First-principles data

Compound & Symmetry & System & Functional & Volume [Å³ per atom] & measured \\
\hline
wurtzite LiF & - & - & rSCAN & 10 & LiF (Fm-3m): volume = 8.17 Å³/atom (diffraction) \\
NbW2MoS8 & P3m1 & -3% biaxial strain in the (0001) plane & PBE+D3(BJ) & 17 & - \\
ordered Zn$_{0.5}$Cd$_{0.5}$SnO$_3$ & R3 & 10 GPa & DFT (PBEsol) & 11 & - \\
tetragonal WSi2 & I4/mmm & -2.25% uniaxial strain along [100] & DFT (PBE) & 13 & unstrained WSi2 (I4/mmm): volume = 13.48 Å³/atom (diffraction) \\
MgGa2N2F2 & F-43m & - & DFT (PBE) & 13 & - \\
NiCoRuSi$_6$ & I4mm & 3 GPa & PET-OMat-S (machine-learned potential) & 14 & - \\
GeSi$_2$O$_6$ & C2 & (001) plane strained biaxially by +1.5% & DFT (PBE) & 14 & - \\
NbWC & P3m1 & - & AM05 & 13 & - \\
Sr3HfTiO7 & I4mm & - & MACE-MPA-0 (machine-learned potential) & 14 & - \\
ordered Si$_{2.5}$Ge$_{1.5}$C & I-4m2 & - & DFT (PBE) & 17 & - \\
Ir$_{20}$Cr$_3$C$_6$ & Fm-3m & - & DFT (PBE) & 13 & - \\
BiMn & P6$_3$/mmc & 4.5 GPa & revTPSS & 21 & BiMn (P63/mmc) at ambient pressure: volume = 24.50 Å³/atom (diffraction) \\
ordered GeS$_{0.25}$Se$_{0.5}$Te$_{0.25}$ & Pm & under uniaxial strain of -0.75% in the [100] direction & DFT (LDA) & 22 & - \\
CuGa2SiN4 & P-6m2 & +1.5% biaxial strain in the (0001) plane & DFT (PBEsol) & 10 & - \\
Ge$_5$Sn & I-4m2 & - & PET-OMat-S (machine-learned potential) & 26 & - \\
Sc$_2$InN$_3$ & P-3m1 & - & DFT (LDA) & 11 & - \\